Computed values

1. K3Rh3TeSe5 (space group Cm): PET-OMat-S (machine-learned potential) V/N 24.3 A^3/atom
2. RhIn2 (space group Cmc21), +1.5% uniaxial strain along [001]: HSE06 hybrid DFT V/N 22.0 A^3/atom
3. CuCN2 (space group P21/c): rVV10 V/N 10.6 A^3/atom [expt.: CuCN2 (Cmcm): volume = 10.86 Å³/atom (diffraction)]
4. Ta3RuCN3 (space group Pm): DFT (PBEsol) V/N 10.7 A^3/atom
5. spinel GeSi2N4, external pressure of 2.5 GPa: r2SCAN meta-GGA V/N 8.7 A^3/atom
6. ScHfP2 (space group P4/mmm): HSE06 hybrid DFT V/N 18.1 A^3/atom
7. ScZnRhO4 (space group Imma), +0.75% biaxial strain in the (100) plane: r2SCAN meta-GGA V/N 11.4 A^3/atom
8. ordered Ga0.2Al0.8Sb (space group I-4m2): MACE-MPA-0 (machine-learned potential) V/N 29.9 A^3/atom
9. Li2Bi2O2SSe (space group P4mm): vdW-DF2 V/N 18.8 A^3/atom
10. NbNi2Al (space group P4/mmm): MS-B86bl V/N 12.9 A^3/atom
11. BAlAs2 (space group Pmm2), +1.5% biaxial strain in the (001) plane: DFT-LDA V/N 17.8 A^3/atom
12. MgCu4In (space group F-43m): SG4 V/N 14.1 A^3/atom